DFT results

Sc₂AlN₃ (P2₁/m) was studied in r²SCAN (remark: doubtful), where its mean electron effective mass equals 0.34 electron masses.
Within SOGGA, TaW2Ti (Imm2) is found to have a volume of 16.1 Å³ per atom.
Within DFT-LDA, Cu3Au-type HfIr₃ is found to have a density of states within about 0.4 eV of the Fermi level of 0.688 states/eV per atom.
A15 V₃Si (Pm-3n) was studied in DFT-LDA, where its calculated band gap equals 0.00 eV. When V3Si (Pm-3n) is measured, the band gap is 0 eV (a metal, no gap).
Na₂LaO₆I (R-3) (+2% (11-20) biaxial strain) was studied in MACE-MPA-0 (machine-learned potential), where its volume equals 14.6 Å³ per atom.
BaVNiP2 (I-4m2) (-0.8% biaxial strain in the (110) plane) was studied in optB88-vdW, where its density of states within about 0.2 eV of the Fermi level equals 0.430 states/eV per atom, its spin polarisation near the Fermi level equals 50.74 % and its largest spin moment on one atom equals 0.948 μB.
Within r2SCAN0, CsRbAuCl (F-43m) is found to have a calculated band gap of 4.81 eV.
Within GFN1-xTB (tight binding), Al2PAs (P3m1) (+1.2% biaxial strain in the (0001) plane) is found to have a volume of 21.8 Å³ per atom.
Within r2SCAN+rVV10, Ti₅Mo (Cmmm) is found to have a volume of 16.8 Å³ per atom.
Heusler Ni₂MgSb was studied in DFT-LDA, where its formation energy equals -0.29 eV per atom.
ordered MgBr₀.₅I₁.₅ (Pm) (-3% strain applied along the [010] axis) was studied in rVV10, where its energy relative to the unstrained cell equals 4.385 meV/atom and its uniaxial stress, positive in tension equals -1.445 GPa.
Within SevenNet-l3i5 (machine-learned potential), CsRbSrTe₂O₈ (R3m) (remark: without LO-TO splitting) is found to have a highest zone-center phonon frequency of 809 cm⁻¹.
Within GFN1-xTB (tight binding), Ga₃BP₄ (R3m) is found to have a shear modulus (Hill average) of 40.12 GPa, a Young's modulus (Hill average) of 103.7 GPa, an elastic constant C11 of 132.1 GPa, an elastic constant C12 of 62.64 GPa, an elastic constant C13 of 46.22 GPa and an elastic constant C33 of 174.2 GPa.
2H-WS2 (P63/mmc) (+2% uniaxial strain along [11-20]) was studied in optB88-vdW, where its volume equals 18.6 Å³ per atom. Experimentally, unstrained WS2 (P63/mmc) has a volume of 17.68 Å³/atom (diffraction).
CaGe₂O₅ (P-1) (-2% (100) biaxial strain) was studied in HSE (remark: doubtful: two programs disagree under PBEsol), where its energy relative to the unstrained cell equals 8.819 meV/atom.
Within r²SCAN, CdHg5Se2Te4 (Cm) (remark: without LO-TO splitting) is found to have a highest zone-center phonon frequency of 161 cm⁻¹.
InAl₂P₃ (I-4m2) was studied in r²SCAN, where its lattice constant a equals 3.965 Å, its lattice constant c equals 16.86 Å, its density equals 3.280 g/cm³ and its mean distance to the nearest neighbour equals 2.404 Å.
stannite Cu₂CdSiTe₄ (I-42m) (-1% strain applied along the [100] axis) was studied in HSE, where its lowest optical phonon at the zone centre (negative if imaginary) equals 44.77 cm⁻¹.
Within DFT-LDA, ordered Ba₁.₅Sr₀.₅ZnAsSb (Pm) (remark: doubtful: it includes the strain energy of another functional's geometry) is found to have a formation energy of -0.87 eV per atom.
monoclinic GeAs was studied in MACE-MPA-0+D3(BJ) (machine-learned potential), where its formation energy equals -0.02 eV per atom.
Within B3LYP, ordered In₀.₅Al₀.₂₅Ga₀.₂₅P₀.₅Sb₀.₅ (Pm) is found to have a calculated band gap of 0.84 eV.
Within HSE, Sr₂ZnTe₂F₂ (P-4m2) (+3.6% (100) biaxial strain) is found to have a calculated band gap of 2.07 eV.
Within HSE, ordered Ag₂Te₀.₅Se₂.₅ (I4/m) is found to have a density of states within about 0.2 eV of the Fermi level of 0.439 states/eV per atom.
Zn₄SnSb (P4/mmm) was studied in HISS+SOC, where its calculated band gap equals 0.00 eV.
Within r²SCAN, Cd4S3Se (Pmm2) is found to have a calculated smallest direct gap of 1.330 eV.
ordered In₀.₂₅Al₀.₇₅Se (P6₃mc) was studied in r2SCAN+D3(BJ), where its density equals 4.091 g/cm³, its mean distance to the nearest neighbour equals 2.496 Å, its lattice constant a equals 3.805 Å, its lattice constant c equals 33.14 Å and its mean distance from the Se site to its 3 nearest neighbours equals 2.496 Å.
BaP₃ (C2/m) was studied in r2SCAN50, where its calculated smallest direct gap equals 3.393 eV.
Within PET-OMat-S (machine-learned potential), TiV₃ (Cmcm) is found to have a volume of 14.4 Å³ per atom.
Within DFT-LDA, alpha-GeSe (Pnma) (+1% uniaxial strain along [010], other dimensions held) is found to have a lowest optical phonon at the zone centre (negative if imaginary) of 30.45 cm⁻¹.
Cs₂VI₃F (Immm) (+3% strain applied along the [010] axis) was studied in GGA-PBEsol, where its net magnetic moment equals 0.43 μB per atom.
Within GGA-PBEsol, K4Na2PAs (P-6m2) is found to have a volume of 30.7 Å³ per atom.
Within HSE, Zr4Au3In (P4/mmm) is found to have a volume of 20.0 Å³ per atom.